First-principles data

an optimally tuned hybrid (PBE-based) gives orthorhombic Sr2BN2F (space group Pnma) a tuned SR EXX fraction of 28.6 % and a mean-square spread of the Wannier orbital chosen for optimal tuning of 3.68 Å².

r2SCAN meta-GGA predicts that full-Heusler Ni2ZrGa(111) surface (no spin) has a surface energy γ of 1.95 J/m2.

DFT (PBEsol) gives tetragonal HfTa2N (space group P4/nmm) an enthalpy of formation of -0.90 eV per atom.

r2SCAN meta-GGA gives tetragonal Ba2IrO4 (space group I4/mmm) an average volume per atom of 15.4 Å^3/atom.

r2SCAN+rVV10 predicts that rhombohedral Y2ReAl3(11-23) surface (space group R-3m) has a surface energy γ of 1.69 J/m2.

r2SCAN meta-GGA gives tetragonal Co4Rh (space group I4/m) a mean formation energy of a set of vacancies of 1.55 eV.

r2SCAN meta-GGA gives hexagonal Re3Co(10-10) surface (space group P63/mmc) an E_vac − E_F of 4.83 eV.

r2SCAN meta-GGA predicts that orthorhombic Ag2CdSiSe4 (space group Pmn21) has a net magnetization of 0.00 μB per atom.

r2SCAN meta-GGA predicts that Ru3Al2Si4 (space group Cmcm) has an average volume per atom of 14.0 Å^3/atom.

r2SCAN+rVV10 gives the neutral S vacancy in monoclinic Sb2AsS2 (space group C2/m) (S-rich) a formation energy E_f of 1.55 eV.

HSE06 hybrid DFT gives PbNiIO6 (space group P312) a calculated band gap E_g of 1.92 eV.

r2SCAN meta-GGA predicts that rhombohedral Mg2RuZn3(11-20) surface (space group R-3m) has a surface energy γ of 1.42 J/m2.

r2SCAN+rVV10, against HSE06's band edges gives interstitial H in trigonal Na3ScBr6 (space group P-31c) a deepest defect level measured from the nearest band edge of 1.80 eV, a donor ionization energy of 1.80 eV, a defect acceptor level above the valence band edge of 3.01 eV and an E_f(H_i⁺, E_F = E_VBM) of -0.35 eV.

r2SCAN meta-GGA gives monoclinic NiPtSi2(11-1) surface (space group P21/m) an energy of fluorine adsorption with the regularized-restored SCAN (r²SCAN) functional of -1.385 eV.

the study of adsorption in HSE06 (starting from r2SCAN's structures) predicts that orthorhombic Rh6In5Ga(010) surface (space group Cmmm) has an adsorption energy E_ads of H at the HSE06 level of -0.43 eV, an adsorption energy E_ads of CO calculated with the HSE06 hybrid functional of -1.727 eV and a HSE06 adsorption energy difference E_ads(H) − E_ads(CO) of 1.29 eV.

r2SCAN meta-GGA predicts that Nb3As (space group P42/n) has an average volume per atom of 17.4 Å^3/atom. When it is measured, the volume is 17.22 Å³/atom (diffraction).

r2SCAN, against HSE06's band edges gives Sn on the Sc site in B-type Sc2O3 a donor ionization energy of 1.43 eV, a defect acceptor level above the valence band edge of 3.80 eV and a deepest defect level measured from the nearest band edge of 1.43 eV.

r2SCAN meta-GGA predicts that Ca16RuSi7O32 (space group P1) has an average volume per atom of 12.4 Å^3/atom.

r2SCAN meta-GGA gives a dilute Rh solute in ScHf4N4 (space group I4/m) a Rh solution energy E_sol of 0.97 eV, a dissolution energy of rhodium at saturation of 2.58 eV and a lattice volume change per dissolved rhodium atom of 3.5 Å3.

r2SCAN+U predicts that orthorhombic MgCr2O4 (space group Cmcm) has a net magnetization of 0.00 μB per atom.

r2SCAN meta-GGA gives orthorhombic CdInGaO4 (space group Cmcm) a shear elastic modulus of 48 GPa and a Young's modulus of 131 GPa.

r2SCAN meta-GGA predicts that the (010) surface of Na6ScNb3Si6O24 (space group P1) (remark: may be polar) has a surface energy γ of 1.04 J/m2.

r2SCAN meta-GGA gives trigonal Cd5Te4Se (space group P3m1) an enthalpy of formation of -0.59 eV per atom.

a fit to the RPA's screening (on r2SCAN's bands) predicts that cubic Mg3ZnS4 (space group P-43m) has a range-separation parameter μ of 1.21 Å⁻¹.